Simulation summary

We ran PBEsol+D3 on Ag3Cu3Sn2 [Pm] (-0.8% uniaxial strain along [001]) and found that its calculated electronic band gap is 0.0 eV. We ran rev-vdW-DF2 on half-Heusler TiNiSn [F-43m] (+0.75% biaxial strain in the (001) plane) and found that its mean atomic volume is 18 Å^3/atom. Experiment gives unstrained TiNiSn (F-43m) a volume of 17.47 Å³/atom (diffraction). When ordered GaTe0.25Se0.5S0.25 [#156] is calculated with PBE+D3(BJ), the lowest zone-center optical phonon frequency (negative if imaginary) is 22.83 cm⁻¹. We ran r²SCAN on pyrochlore In2Ge2O7 and found that its a is 9.738 Å, its density is 7.004 g/cc, its average distance from each atom to its closest neighbor is 1.945 Å, its shortest In nearest-neighbour distance is 2.108 Å and its longest In–neighbour distance in the first coordination sphere is 2.108 Å. When KNaTiO3 [#15] (-1.5% uniaxial strain along [010]) is calculated with PET-OMAD-S (machine-learned potential), the mean atomic volume is 14 Å^3/atom. We ran SevenNet-0 (machine-learned potential) on SrCu2N2 [P2/m] (-1.5% biaxial strain in the (010) plane) and found that its strain energy is 3.476 meV/atom and its mean in-plane stress σ_∥ (positive = tensile) is -2.655 GPa. When ordered AlTe0.25Se0.25S0.5 [#156] is calculated with PBE+D3(BJ), the mean atomic volume is 24 Å^3/atom. We ran GGA-PBEsol on LiBGeO4 [#82] (+2.4% biaxial strain in the (001) plane, other dimensions held) and found that its electron band mass is 0.58 m₀. When Nb3CrN4 [Imm2] (at 6 GPa) is calculated with GGA-PBEsol, the DOS(E_F) is 0.361 states/eV per atom. When an ultrathin sheet of ordered GaSbS1.5Te1.5 (on the lattice of Sc2Sb2S3Te3) is calculated with GGA-PBEsol, the average distance from each atom to its closest neighbor is 2.490 Å, the separation of the outermost nuclei along the surface normal is 7.308 Å and the mean distance between the gallium site and the 6 closest atoms is 2.860 Å. When GaInO3 [#167] is calculated with HSE06@PBE, the calculated electronic band gap is 2.7 eV. Measurements on GaInO3 (β-Ga2O3 type, C2/m) find a band gap of 3.3 eV (approximate). When LuNi2B2Ge [I4/mmm] is calculated with MACE-MPA-0 (machine-learned potential) (remark: doubtful: it relaxed to a cell whose proportions differ from the given one's by over 8%), the ΔE_f is -0.1 eV atom⁻¹. We ran TPSS on L12-ordered CoPd3 and found that its D(E) averaged from about 0.2 eV below to about 0.2 eV above E_F is 1.565 states/eV per atom, its mean carrier speed at the Fermi energy is 2.547 10⁵ m/s, its spin polarization near the Fermi level is -68.36 % and its largest atomic spin magnetic moment is 2.058 μB. Experimentally, CoPd3 (alloy, Fm-3m) has an ordered moment of 2 μB (for Co, neutron diffuse scattering). When CaZn2Sb2 [#164] is calculated with CHGNet 0.3.0 (machine-learned potential), the mean atomic volume is 26 Å^3/atom. Measurements on it find a volume of 25.50 Å³/atom (diffraction). When Ni [Fm-3m] is calculated with revTPSS, the D(E) averaged from about 0.2 eV below to about 0.2 eV above E_F is 1.455 states/eV per atom, the mean carrier speed at the Fermi energy is 3.115 10⁵ m/s, the spin polarization near the Fermi level is -77.55 % and the largest atomic spin magnetic moment is 0.681 μB. In the lab, it shows an ordered moment of 0.6 μB (fcc, for Ni, 0 K, neutron diffraction). We ran GGA-PBEsol on Sn2GeSi3N8 [Pm] (+1% biaxial strain in the (001) plane, other dimensions held) and found that its average distance from each atom to its closest neighbor is 1.797 Å, its shortest Si nearest-neighbour distance is 1.730 Å and its longest Si–neighbour distance in the first coordination sphere is 1.810 Å. We ran GGA-PBEsol on LiGaS2 [#156] (remark: doubtful) and found that its mean electronic dielectric constant ε_∞ is 5.320. When HfMo2N3 [#187] is calculated with GGA-PBEsol (remark: doubtful: it includes the strain energy of another functional's geometry), the total energy with respect to the P-3m1-ordered phase is 15.65 meV/atom. We ran GGA-PBE on Li2SrTa2Te7 [#139] and found that its mean atomic volume is 29 Å^3/atom. When ordered Ba0.5Sr0.5TiO3 [#107] (-2.4% biaxial strain in the (001) plane) is calculated with GGA-PBE, the electron band mass is 0.63 m₀. When PtNiGe2 [#11] (+0.5% biaxial strain in the (001) plane) is calculated with GGA-PBE, the mean atomic volume is 15 Å^3/atom. We ran PBE0@PBE on Li6NbAsO8 [#3] (+3% uniaxial strain along [010]) and found that its calculated electronic band gap is 5.9 eV. We ran GGA-PBEsol on SrCdF4 [#166] (at 12 GPa) and found that its a is 3.817 Å, its c is 18.64 Å, its density is 5.849 g/cc, its average distance from each atom to its closest neighbor is 2.287 Å, its shortest Sr nearest-neighbour distance is 2.365 Å and its longest Sr–neighbour distance in the first coordination sphere is 2.413 Å. When ScRu3Fe3P4 [#187] is calculated with GGA-PBE, the mean atomic volume is 13 Å^3/atom.